LiK$_2$P (Cmcm, No. 63) by HSE06 hybrid DFT => calculated band gap 1.31 eV
PdGa4Al (I4/mcm) by HSE12 (remark: doubtful) => density of states within about 0.4 eV of the Fermi level 0.196 states/eV per atom
NiPt$_5$ (010) (Cmmm, No. 65), slab thickness = 5.8 Å by r2SCAN meta-GGA => surface energy 1.88 J/m²
Cd$_2$MgSSe$_2$ (100) (Cmc2$_1$, No. 36), slab thickness = 18.9 Å by DFT (PBEsol) => ionization energy 6.16 eV
BaRhF6 (R-3m), O substituting for F, 8.33% O by DFT (PBEsol) => density of states within about 0.4 eV of the Fermi level 0.454 states/eV per atom, spin polarisation near the Fermi level -36.80 %, net spin moment of the cell 3 μB, largest spin moment on one atom 0.774 μB
Ba$_3$NF$_3$ (010) (P2$_1$/m, No. 11), slab thickness = 4.0 Å by r2SCAN meta-GGA => surface energy 0.44 J/m²
La$_4$GeSb, (001) film, about 9 Å thick, orientation given in the ordered crystal's axes, with phosphorus in place of the outermost antimony by r2SCAN meta-GGA (remark: doubtful) => density of states within about 0.2 eV of the Fermi level 1.233 states/eV per atom
Al$_3$InP$_3$Sb (R3m, No. 160), Zn$_\text{Al}$ center (next to 4 P), substitution level 1/12 by r2SCAN+D3(BJ)-ATM (remark: doubtful: the moment doesn't fit the electron count, so bands are partly filled on this k-mesh) => net spin moment of the cell 0.556 μB, largest spin moment on one atom 0.068 μB
Ag2CdGeS4 (I-42m), Pb substituting for Ag, 1 in 8 by DFT (PBEsol) => calculated widest gap near the Fermi level 0.545 eV, calculated gap between filled and empty levels 0.000 eV; vs experiment: undoped Ag2CdGeS4 (orthorhombic, Pna2_1, Pna21): band gap = 2.32 eV
bismuth oxyselenide (C2/c, No. 15) by r2SCAN+D4 => formation energy -0.98 eV per atom; vs experiment: Bi2O2Se (I4/mmm): formation enthalpy = -437.7 kJ/mol (298 K, temperature dependence of measured decomposition pressure)
Sn$_4$SiGe$_5$ (Cm, No. 8) by r2SCAN meta-GGA => lattice constant a 14.10 Å, lattice constant b 4.237 Å, lattice constant c 10.44 Å
SnPd$_2$Sc$_2$ (0001) (R-3m, No. 166), slab thickness = 9.8 Å by rMS-RPBEl => calculated band gap 0.00 eV
LaCO (C2/m), (010) surface, 7.9 Å film by DFT (PBEsol) => electron affinity 1.83 eV
AlAuNiZr (P-6m2, No. 187), Li$_\text{Ni}$ center, substitution level 1/8 by r2SCAN meta-GGA => lattice constant a 4.273 Å, lattice constant c 8.380 Å, mean distance from the doped site to its 11 nearest neighbours 2.787 Å, change in volume per atom 0.797 %
BiSc$_2$Se (R-3m, No. 166) by DFT (PBEsol) => density of states within about 0.2 eV of the Fermi level 0.516 states/eV per atom, mean Fermi velocity 4.430 10⁵ m/s, shear modulus (Hill average) 42.22 GPa, Young's modulus (Hill average) 106.9 GPa, elastic constant C11 124.8 GPa, elastic constant C12 39.65 GPa
AlCr$_6$P (Pm-3, No. 200), Se$_\text{P}$ center, substitution level 1/4 by DFT-LDA => density of states within about 0.4 eV of the Fermi level 0.728 states/eV per atom